Within DFT (PBEsol), PtSn4-type IrSn4 is found to have a cell volume per atom of 22.8 Å³ per atom. In experiments on IrSn4 (I41/acd), the volume is 22.66 Å³/atom (diffraction).
Ca2Pt3CuAl4 (C222) was studied in r2SCAN meta-GGA, where its average DOS within approximately ±0.4 eV of the Fermi level equals 0.470 states/eV per atom.
The (100) surface plane of orthorhombic TlO4Cl (9.3 Å film) was studied in HSE06 hybrid DFT, where its computed minimum direct band gap equals 6.249 eV.
Within r2SCAN meta-GGA, antimony incorporated on the scandium sublattice (Sb_{Sc}) in ScZrS (P4/nmm, tetragonal) (1 in 8) is found to have an a-axis length of 3.645 Å, a cell length c of 9.526 Å, an average of the 5 shortest interatomic distances from the doping site of 2.836 Å and an atomic volume change ΔΩ/Ω0 of 4.231 %.
Within DD-r2SCANH, neutral gallium on the indium site (Ga_{In}) (next to 2 As and 2 P) in In3Ga2PAs4 (Cm, monoclinic) (30-atom cell) is found to have a computed largest eigenvalue gap in the neighborhood of the Fermi level of 0.879 eV and a computed E_LUMO − E_HOMO of 0.879 eV.
Neutral gallium on the indium site (Ga_{In}) (site 2 of 5) in In5GaP2As4 (P3m1, trigonal) (36-atom cell) was studied in DFT (PBEsol), where its computed E_LUMO − E_HOMO equals 0.000 eV.
Within HSE06 hybrid DFT, silicon incorporated on the antimony sublattice (Si_{Sb}) in Al2AsSb (C2/m, monoclinic) (1 in 18) is found to have an average DOS within approximately ±0.4 eV of the Fermi level of 0.309 states/eV per atom.
GdCoC2 (Cc, monoclinic) was studied in BEEF-vdW, where its net spin moment equals 1.75 μB per atom.
Within PET-MAD-S 1.6 (machine-learned potential), TiIr2Ga (I4/mmm, tetragonal) is found to have a Hill shear modulus of 110.9 GPa, a Hill Young's modulus EH of 284.6 GPa, a stiffness matrix element C11 of 346.1 GPa, a stiffness matrix element C12 of 166.0 GPa, a stiffness matrix element C13 of 154.4 GPa and a stiffness matrix element C33 of 331.9 GPa.
Zn substituting for Si in TcSi (P213) (1 in 16) was studied in PET-OMAD-S (machine-learned potential), where its ΔE_sub equals 1.91 eV.
Within DFT (PBEsol), Zr3MoZn2 (Cmmm, orthorhombic) is found to have an average DOS within approximately ±0.4 eV of the Fermi level of 0.781 states/eV per atom, a Hill shear modulus of 41.20 GPa, a Hill Young's modulus EH of 111.5 GPa, a maximum phonon frequency at Γ (simulation cell) of 216.2 cm⁻¹, a polycrystalline Poisson's ratio ν (Hill average) of 0.354 and a vL (polycrystal) of 4.858 km/s.
double perovskite Sr2IrCuO6 was studied in HSE06 hybrid DFT (remark: not the ground state), where its largest atomic spin magnetic moment equals 1.446 μB.
Within MS0, Cs6K4CuAgSb4 (P2/m, monoclinic) is found to have a computed electronic band gap of 1.55 eV.
SrMgLaIn (P4mm) was studied in SevenNet-0 (machine-learned potential), where its lowest optical-branch frequency at the BZ center (negative for an imaginary mode) equals 63.61 cm⁻¹.
Within rVV10, a 2D sheet of Sn2S3Se (P-1, triclinic) (1 layer) is found to have an ionization energy of 6.62 eV.
Within PET-OMat-S (machine-learned potential), Al2GeTe (I-42d, tetragonal) is found to have a stiffness matrix element C44 of 33.66 GPa, a polycrystalline Poisson's ratio ν (Hill average) of 0.261, a vL (polycrystal) of 4.626 km/s, a polycrystalline transverse sound velocity of 2.630 km/s and a Debye characteristic temperature from elastic data of 288.5 K.
Ti5Ru3 (P4/mmm) was studied in SOGGA (remark: doubtful: it includes the strain energy of another functional's geometry), where its formation enthalpy equals -0.57 eV per atom.
Within r2SCAN meta-GGA, Ga substituting for Ru in RuB2 (Pmmn) (1 in 8) is found to have an a-axis length of 2.856 Å, a length of lattice vector b of 4.667 Å, a cell length c of 4.050 Å, an average of the 8 shortest interatomic distances from the doping site of 2.246 Å and an atomic volume change ΔΩ/Ω0 of 0.415 %.
Within DFT (PBEsol), a neutral Sb vacancy in Zr6BiSb (Pm-3) (32-atom cell, from the pure elements) is found to have an E_f of 4.59 eV.
Within r2SCAN+D3(BJ), a sheet of Hf3Zr2S9Te (Cm) (1 layer) is found to have a formation enthalpy of -1.72 eV per atom.
Within PET-MAD-S 1.6 (machine-learned potential), Y2ScRh3 (P4/mmm) is found to have a B0 of 111 GPa.
Within DFT (PBEsol), Be2CuGaS4 (I-42m, tetragonal) is found to have a hole effective mass (harmonic mean over directions) of 0.549 m_0, a Hill shear modulus of 49.27 GPa, a Hill Young's modulus EH of 125.6 GPa, a stiffness matrix element C11 of 135.1 GPa, a stiffness matrix element C12 of 68.41 GPa and a stiffness matrix element C13 of 71.87 GPa.
The (010) surface plane of SrRh2B2 (Fddd, orthorhombic) (7.0 Å film) was studied in DFT (PBEsol), where its surface energy σ equals 1.74 J m-2.
Within DFT-LDA, indium incorporated on the germanium sublattice (In_{Ge}) in Cu2GeS3 (copper germanium sulfide) (Cmc21, orthorhombic) (1 in 6) (remark: doubtful: it includes the strain energy of another functional's geometry) is found to have a ΔE_sub of -0.28 eV.
Within r2SCAN-L, a neutral nitrogen-site vacancy (V_{N}) in Hf6Al2N (Fm-3m, cubic) (36-atom cell, from the pure elements) (remark: doubtful: it includes the strain energy of another functional's geometry) is found to have an E_f of 3.36 eV.
Pb substituting for Al (next to 4 P) in Al4P3As (Pmm2) (1 in 16) was studied in r2SCAN meta-GGA, where its total spin magnetic moment of the cell equals 0.988 μB and its largest atomic spin magnetic moment equals 0.116 μB.
Within HSE06 hybrid DFT, the (010) surface plane of orthorhombic MnCoGe (3.7 Å film) is found to have a computed electronic band gap of 0.00 eV.
The (100) surface of Cd2Zn3S5 (C2) (13.2 Å film) was studied in PBEsol+D3(BJ) (remark: doubtful: it includes the strain energy of another functional's geometry), where its surface energy σ equals 1.22 J m-2.
Hf4Si4TeS3 (I4mm, tetragonal) was studied in DFT-LDA (remark: doubtful: it includes the strain energy of another functional's geometry), where its mixing energy relative to HfSiS and HfSiTe in the P4/nmm structure equals 61.66 meV atom⁻¹.
BaIrRhGa5 (C2/m, monoclinic) was studied in BLYP, where its average DOS within approximately ±0.4 eV of the Fermi level equals 0.439 states/eV per atom.
Within DFT (PBEsol), La3Pt4Zn3Cd (Cm, monoclinic) is found to have an average DOS within approximately ±0.4 eV of the Fermi level of 0.516 states/eV per atom and a mixing energy relative to La3Pt4Zn4 and La3Pt4Cd4 in the Immm structure of 3.241 meV atom⁻¹.
Within optPBE-vdW, Rh3CuAl4 (Pmmm) is found to have an average DOS within approximately ±0.4 eV of the Fermi level of 0.363 states/eV per atom.